DFT results

La2 O5 Sc2 (Imma)
functional: the RPA on formation and cohesion (on r2SCAN's orbitals)
ACFDT-RPA formation energy: -3.40 eV/atom

L12 FePd3 (Pm-3m)
functional: the RPA on formation and cohesion (on r2SCAN's orbitals)
ACFDT-RPA formation energy: -0.25 eV/atom
atomisation energy per atom within the random phase approximation (RPA): 3.98 eV/atom
experiment: formation enthalpy = -63.99 kJ/mol (high-temperature direct synthesis calorimetry)

Ac1 In1 Pt2 (P63/mmc)
functional: the RPA on formation and cohesion (on r2SCAN's orbitals)
remark: from fcc In
ACFDT-RPA formation energy: -0.87 eV/atom

Ni1 Os1 Sb4 (C2/m)
functional: the RPA on formation and cohesion (on r2SCAN's orbitals)
ACFDT-RPA formation energy: -0.14 eV/atom
atomisation energy per atom within the random phase approximation (RPA): 4.11 eV/atom

Al1 Sn1 Ti6 (P-6m2)
functional: the RPA on formation and cohesion (on r2SCAN's orbitals)
remark: from hcp Ti and white Sn
ACFDT-RPA formation energy: -0.32 eV/atom

As4 Cd1 In2 Sn1 (I-42m)
functional: the RPA on formation and cohesion (on r2SCAN's orbitals)
remark: from white Sn
ACFDT-RPA formation energy: -0.24 eV/atom

Au1 Be1 (P213)
functional: the RPA on formation and cohesion (on r2SCAN's orbitals)
ACFDT-RPA formation energy: -0.11 eV/atom
atomisation energy per atom within the random phase approximation (RPA): 3.35 eV/atom

Hf3InN (Cmcm)
functional: the RPA on formation and cohesion (on r2SCAN's orbitals)
remark: from fcc In
ACFDT-RPA formation energy: -0.85 eV/atom

CaCoC2 (Amm2)
functional: the RPA on formation and cohesion (on r2SCAN's orbitals)
remark: from ferromagnetic hcp Co
ACFDT-RPA formation energy: -0.07 eV/atom

Pd1 Ta1 (P4/nmm)
functional: the RPA on formation and cohesion (on r2SCAN's orbitals)
ACFDT-RPA formation energy: -0.39 eV/atom
atomisation energy per atom within the random phase approximation (RPA): 6.21 eV/atom

ZrPtCu4 (F-43m)
functional: the RPA on formation and cohesion (on r2SCAN's orbitals)
remark: from hcp Zr
ACFDT-RPA formation energy: -0.41 eV/atom

B2 Pd13 (P-1)
functional: the RPA on formation and cohesion (on r2SCAN's orbitals)
ACFDT-RPA formation energy: -0.16 eV/atom
atomisation energy per atom within the random phase approximation (RPA): 4.01 eV/atom

TaW3 (Fm-3m)
functional: the RPA on formation and cohesion (on r2SCAN's orbitals)
ACFDT-RPA formation energy: -0.08 eV/atom
atomisation energy per atom within the random phase approximation (RPA): 8.42 eV/atom

L21 Ru2CrGe
functional: the RPA on formation and cohesion (on r2SCAN's orbitals)
ACFDT-RPA formation energy: -0.27 eV/atom
atomisation energy per atom within the random phase approximation (RPA): 5.43 eV/atom

Co2 Ge1 Li1 (Fm-3m)
functional: the RPA on formation and cohesion (on r2SCAN's orbitals)
remark: from ferromagnetic hcp Co
ACFDT-RPA formation energy: -0.14 eV/atom

Ac1 Ag1 (Pm-3m)
functional: the RPA on formation and cohesion (on r2SCAN's orbitals)
ACFDT-RPA formation energy: -0.19 eV/atom
atomisation energy per atom within the random phase approximation (RPA): 3.50 eV/atom

Ga1 Ni2 (P63/mmc)
functional: the RPA on formation and cohesion (on r2SCAN's orbitals)
ACFDT-RPA formation energy: -0.32 eV/atom
atomisation energy per atom within the random phase approximation (RPA): 4.06 eV/atom

A15 Mo3Sn
functional: the RPA on formation and cohesion (on r2SCAN's orbitals)
remark: from white Sn
ACFDT-RPA formation energy: -0.03 eV/atom

Au3 Cu1 (Pm-3m)
functional: the RPA on formation and cohesion (on r2SCAN's orbitals)
ACFDT-RPA formation energy: -0.04 eV/atom
atomisation energy per atom within the random phase approximation (RPA): 3.32 eV/atom
experiment: Au3 Cu1 (phase not stated): formation enthalpy = -16.1 kJ/mol (298 K)

Ag2HgGeSeS3 (Cm)
functional: the RPA on formation and cohesion (on r2SCAN's orbitals)
ACFDT-RPA formation energy: -0.26 eV/atom
atomisation energy per atom within the random phase approximation (RPA): 2.80 eV/atom

η-Mn3N2 (I4/mmm)
functional: the RPA on formation and cohesion (on r2SCAN's orbitals)
remark: from α-Mn
ACFDT-RPA formation energy: -0.46 eV/atom
experiment: formation enthalpy = -194 kJ/mol, or -0.403 eV per atom (give or take 0.016, for the composition Mn₃N₁.₉₅, by oxide melt solution calorimetry)

rhombohedral Bi2Te3
functional: the RPA on formation and cohesion (on r2SCAN's orbitals)
ACFDT-RPA formation energy: -0.25 eV/atom
atomisation energy per atom within the random phase approximation (RPA): 2.59 eV/atom
experiment: formation enthalpy = -77.4 kJ/mol (298 K), cohesive energy = 2.34 eV per atom (heats of formation)

La4 O1 Zn2 (I4/mmm)
functional: the RPA on formation and cohesion (on r2SCAN's orbitals)
ACFDT-RPA formation energy: -0.95 eV/atom

P1 S2 Sc3 (Immm)
functional: the RPA on formation and cohesion (on r2SCAN's orbitals)
ACFDT-RPA formation energy: -1.96 eV/atom
atomisation energy per atom within the random phase approximation (RPA): 5.39 eV/atom